Calculations on monoclinic PoSe2 [C2/m, #12] with r2SCAN+D3(BJ) yield a volume of 29.5 Å³/atom.
Calculations on monoclinic Sr2HfZrO6 [Pm, #6] with r2SCANh yield a volume of 18.5 Å³/atom.
Calculations on tetragonal Mg5Se2Te3 [I-4m2, #119] (-0.8% [001] uniaxial strain) with DFT (LDA) yield a volume of 30.0 Å³/atom.
Calculations on Zr6GaAl [P-6m2] with PET-OMat-S (machine-learned potential) yield a volume of 21.0 Å³/atom.
Calculations on rhombohedral Ti2W5 [R-3m, #166] with PET-OMAD-S (machine-learned potential) yield a volume of 15.6 Å³/atom.
Calculations on zinc-blende HgSe [F-43m] with DFT-PBEsol yield a volume of 29.0 Å³/atom. As measured, HgSe (F-43m) has a volume of 27.98 Å³/atom (diffraction).
Calculations on PoCl [C2/m] with HSE06+D3(BJ) yield a volume of 29.1 Å³/atom.
Calculations on scheelite strontium tungstate [I41/a, #88] (-0.8% [110] uniaxial strain) with PET-MAD-S 1.6 (machine-learned potential) yield a volume of 14.6 Å³/atom.